Compound	Space group	System	Method	Remark	Result	lab value
In8As7Sb	R3	-	PBEsol	-	lattice parameter along the a axis 10.61 Å; lattice constant c 12.94 Å; volumetric mass density 6.181 g cm⁻³; average nearest-neighbor distance 2.644 Å; smallest first-neighbour distance of indium 2.629 Å; distance from In to its farthest first-shell neighbor 2.838 Å	-
IrSnTe4	P2/m	-	r2SCAN+rVV10	-	lattice parameter along the a axis 5.538 Å; b-axis lattice constant 4.076 Å; lattice constant c 7.256 Å; volumetric mass density 8.332 g cm⁻³; average nearest-neighbor distance 2.713 Å; β (conventional cell) 91.85 °	-
Na2BrI	P4/mmm	-	PBEsol	-	lattice parameter along the a axis 4.383 Å; lattice constant c 6.182 Å; volumetric mass density 3.535 g cm⁻³; average nearest-neighbor distance 3.091 Å	-
RhCo4Ga5	P4/mmm	-0.5% uniaxial strain along [001]	PBEsol	-	lattice parameter along the a axis 2.893 Å; lattice constant c 14.16 Å; volumetric mass density 9.631 g cm⁻³; average nearest-neighbor distance 2.475 Å; smallest first-neighbour distance of gallium 2.459 Å; distance from Ga to its farthest first-shell neighbor 3.115 Å	-
L21 ZrPd2In	-	-	PBEsol	-	lattice parameter along the a axis 6.533 Å; volumetric mass density 9.976 g cm⁻³; average nearest-neighbor distance 2.829 Å	a = 6.553 Å (polycrystal, powder X-ray diffraction)
Ni2CuSe6	C2/m	+1% uniaxial strain along [010]	PBEsol	doubtful: the k-mesh, or the interpolation on it, may be too coarse	lattice parameter along the a axis 11.19 Å; lattice constant c 7.784 Å; volumetric mass density 6.942 g cm⁻³; average nearest-neighbor distance 2.382 Å; smallest first-neighbour distance of copper 2.454 Å; distance from Cu to its farthest first-shell neighbor 2.488 Å	-
Rb2CoF4	I4/mmm	+1% uniaxial strain along [110]	r2SCAN	-	lattice parameter along the a axis 4.145 Å; lattice constant c 13.59 Å; volumetric mass density 4.351 g cm⁻³; average nearest-neighbor distance 2.256 Å; smallest first-neighbour distance of rubidium 2.822 Å; distance from Rb to its farthest first-shell neighbor 2.950 Å	unstrained Rb2CoF4 (K2NiF4 type, I4/mmm): a = 4.135, c = 13.67 Å
BiSbTe2Se2	Cm	at 1.5 GPa	PBEsol	doubtful: the cells may differ in a second way, such as a distortion that only some of them made, so their differences needn't come from the stated change	lattice parameter along the a axis 14.87 Å; b-axis lattice constant 4.022 Å; lattice constant c 5.982 Å; volumetric mass density 7.402 g cm⁻³; average nearest-neighbor distance 2.781 Å; smallest first-neighbour distance of selenium 2.646 Å	-
CoPtAl2	P21	+0.75% uniaxial strain along [100]	PBEsol	-	lattice parameter along the a axis 4.750 Å; b-axis lattice constant 4.738 Å; lattice constant c 4.714 Å; volumetric mass density 9.642 g cm⁻³; average nearest-neighbor distance 2.432 Å; smallest first-neighbour distance of cobalt 2.410 Å	-
Se	C2221	+1% uniaxial strain along [100]	rev-vdW-DF2	-	lattice parameter along the a axis 5.438 Å; b-axis lattice constant 8.858 Å; lattice constant c 4.737 Å; volumetric mass density 4.598 g cm⁻³; average nearest-neighbor distance 2.304 Å; smallest first-neighbour distance of selenium 2.304 Å	unstrained Se (P3121): density = 4.82 g/cm³ (298 K)
ZnGaAsS	R3m	-0.8% biaxial strain in the (0001) plane	HSE06	-	lattice parameter along the a axis 3.909 Å; lattice constant c 19.32 Å; volumetric mass density 4.715 g cm⁻³; average nearest-neighbor distance 2.376 Å; smallest first-neighbour distance of arsenic 2.405 Å; distance from As to its farthest first-shell neighbor 2.447 Å	-
Mg4SnSiO8	P3m1	-2% uniaxial strain along [1-100]	r2SCAN	-	lattice parameter along the a axis 5.941 Å; lattice constant c 5.024 Å; volumetric mass density 3.962 g cm⁻³; average nearest-neighbor distance 1.853 Å; smallest first-neighbour distance of oxygen 1.645 Å; distance from O to its farthest first-shell neighbor 2.130 Å	-
FeIr8	I4/mmm	+3% biaxial strain in the (001) plane	r2SCAN	-	lattice parameter along the a axis 8.362 Å; lattice constant c 3.731 Å; volumetric mass density 20.29 g cm⁻³; average nearest-neighbor distance 2.703 Å; smallest first-neighbour distance of iridium 2.701 Å; distance from Ir to its farthest first-shell neighbor 2.800 Å	-
Ca2Ta2O7	Fd-3m	-1.6% uniaxial strain along [111]	HSE06	-	lattice parameter along the a axis 10.41 Å; volumetric mass density 6.527 g cm⁻³; average nearest-neighbor distance 2.042 Å; smallest first-neighbour distance of tantalum 1.956 Å; distance from Ta to its farthest first-shell neighbor 1.977 Å; average transverse strain 0.347 %	unstrained Ca2Ta2O7 (pyrochlore, Fd-3m): a = 10.42 Å
SnS2	-	2D sheet	r2SCAN	-	lattice parameter along the a axis 3.669 Å; average nearest-neighbor distance 2.574 Å; out-of-plane distance between the outermost atoms 2.925 Å	-
Pt3TeS3Se2	P3m1	-	r2SCAN+D3(BJ)	-	lattice parameter along the a axis 3.699 Å; lattice constant c 15.23 Å; volumetric mass density 8.900 g cm⁻³; average nearest-neighbor distance 2.472 Å	-
Ti2SnPtS8	P3m1	-0.8% biaxial strain in the (0001) plane	r2SCAN+rVV10	-	lattice parameter along the a axis 3.488 Å; lattice constant c 22.88 Å; volumetric mass density 4.587 g cm⁻³; average nearest-neighbor distance 2.445 Å; smallest first-neighbour distance of platinum 2.377 Å; distance from Pt to its farthest first-shell neighbor 2.378 Å	-
SnGeSe2	Pm	-1.5% uniaxial strain along [010]	r2SCAN+rVV10	-	lattice parameter along the a axis 9.236 Å; b-axis lattice constant 3.910 Å; lattice constant c 11.31 Å; volumetric mass density 5.682 g cm⁻³; average nearest-neighbor distance 2.628 Å; smallest first-neighbour distance of selenium 2.547 Å	-
Co2AgSn4	R-3m	-	r2SCAN	-	lattice parameter along the a axis 4.172 Å; lattice constant c 27.23 Å; volumetric mass density 8.503 g cm⁻³; average nearest-neighbor distance 2.618 Å	-
TeSe3O	P1	+3% uniaxial strain along [010]	PBEsol	-	lattice parameter along the a axis 4.041 Å; b-axis lattice constant 6.422 Å; lattice constant c 9.701 Å; volumetric mass density 5.180 g cm⁻³; average nearest-neighbor distance 2.246 Å; smallest first-neighbour distance of oxygen 1.990 Å	-
Cd2SnGeAs4	Fmm2	-	r2SCAN	-	lattice parameter along the a axis 8.357 Å; b-axis lattice constant 8.359 Å; lattice constant c 12.30 Å; volumetric mass density 5.534 g cm⁻³; average nearest-neighbor distance 2.532 Å	-
BaZrN2	P4/nmm	-1.5% uniaxial strain along [001]	HSE06	-	lattice parameter along the a axis 4.166 Å; lattice constant c 8.278 Å; volumetric mass density 5.930 g cm⁻³; average nearest-neighbor distance 2.214 Å; smallest first-neighbour distance of nitrogen 1.975 Å; distance from N to its farthest first-shell neighbor 2.206 Å	unstrained BaZrN2 (P4/nmm): a = 4.161, c = 8.392 Å (powder, diffraction)
TiMnO3	R3c	-1.6% biaxial strain in the (0001) plane	r2SCAN	-	lattice parameter along the a axis 5.093 Å; lattice constant c 14.02 Å; volumetric mass density 4.771 g cm⁻³; average nearest-neighbor distance 1.906 Å; smallest first-neighbour distance of manganese 2.068 Å; distance from Mn to its farthest first-shell neighbor 2.223 Å	unstrained TiMnO3 (II, R3c): a = 5.205, c = 13.699 Å (298 K); unstrained TiMnO3 (LiNbO3 structure (TiMnO3-II), R3c): density = 4.68 g/cm³
TiNb2	Cmcm	-	r2SCAN	-	lattice parameter along the a axis 3.342 Å; b-axis lattice constant 13.10 Å; lattice constant c 4.840 Å; volumetric mass density 7.327 g cm⁻³; average nearest-neighbor distance 2.712 Å; smallest first-neighbour distance of titanium 2.756 Å	-